{"formula": "cubic Pb3 Sn1 Te4", "sg": "Pm-3m", "xc": "r²SCAN+rVV10", "incompressibility [GPa]": 45}
{"formula": "YNi2Si2", "sg": "I4/mmm", "case": "(100) surface, 4.0 Å film", "xc": "PW91", "electronic density of states near the Fermi level (within about 0.2 eV) [states/eV per atom]": 0.795}
{"formula": "rhombohedral C1 N1 Ti1 Zr1", "sg": "R3m", "xc": "r²SCAN+rVV10", "electronic density of states near the Fermi level (within about 0.4 eV) [states/eV per atom]": 0.287}
{"formula": "orthorhombic Mg3 Te4 Zn1", "sg": "Cmmm", "xc": "DFT-PBEsol", "cell volume per atom [Å3/atom]": 25.3}
{"formula": "monoclinic Co3 Ge1 Ni1 Si1", "sg": "Pm", "xc": "DFT (r2SCAN)", "electronic density of states near the Fermi level (within about 0.4 eV) [states/eV per atom]": 0.560, "DOS spin polarization near E_F [%]": -29.95, "largest local spin magnetic moment μ_spin [μB]": 1.197, "mixing energy relative to Co3NiGe2 and Co3NiSi2 in the Pm structure [meV atom⁻¹]": 7.950}
{"formula": "NiGa2S4", "sg": "P-3m1", "case": "sheet, 2 layers", "xc": "vdW-DF-cx", "remark": "doubtful: the smearing may have much effect on the result", "net spin moment [μB/atom]": 0.21}
{"formula": "monoclinic Al2 Ga1 In2 Sb5", "sg": "Cm", "case": "Al-site Pb (site 1 of 2), on 1 of 6 sublattice sites", "xc": "DFT-PBE", "lattice parameter a [Å]": 7.916, "cell length b [Å]": 4.571, "unit cell dimension c [Å]": 18.69, "average bond length at the dopant site (4 nearest neighbors) [Å]": 3.000, "volumetric strain based on volume per atom [%]": 2.460}
{"formula": "hexagonal C2 N2 Nb3 Ti1", "sg": "P-6m2", "xc": "DFT-PBE", "lowest zone-center optical phonon frequency (negative if imaginary) [cm-1]": 106.6}
{"formula": "MgZn3O4", "sg": "Pm-3m", "xc": "GW (G0W0 from PBE)", "computed bandgap [eV]": 2.84, "expt.": "Mg0.25Zn0.75O (alloy, wurtzite, P63mc): band gap = 3.8 eV (film, 300 K, optical absorption)"}
{"formula": "Si2CGe", "sg": "P-4m2", "case": "As substituting for Ge, 1 in 8", "xc": "DFT-PBE", "remark": "doubtful: it includes the strain energy of another functional's geometry", "energy of substitution [eV]": 0.10}
{"formula": "Ta2VN3", "sg": "P3", "xc": "PET-OMAD-S (machine-learned potential)", "Hill-averaged shear modulus G_H [GPa]": 172.2, "Young's modulus E in the Hill approximation [GPa]": 434.0, "elastic constant C11 [GPa]": 494.8, "elastic constant C12 [GPa]": 226.8, "elastic constant C13 [GPa]": 158.9, "elastic constant C33 [GPa]": 640.5}
{"formula": "ZrSiC2", "sg": "P63mc", "case": "(10-10) surface, 8.8 Å film", "xc": "DFT-PBE", "surface energy γ [J/m^2]": 1.37}
{"formula": "tetragonal La1 O8 Ta1 Ti2", "sg": "I-4m2", "case": "(100) surface plane, thickness t = 3.5 Å", "xc": "PW91", "remark": "doubtful: it includes the strain energy of another functional's geometry", "surface energy γ [J/m^2]": 0.57}
{"formula": "NaInTe2", "sg": "I4/mcm", "xc": "DFT (r2SCAN)", "hole effective mass m_h* harmonically averaged over directions [m0]": 0.517}
{"formula": "In2Al2N3As", "sg": "Cm", "case": "(010) surface, 5.3 Å film", "xc": "DFT-PBEsol", "surface energy γ [J/m^2]": 1.07}
{"formula": "Al4Sb3P", "sg": "P-43m", "xc": "HSE06@PBE", "computed bandgap [eV]": 1.38}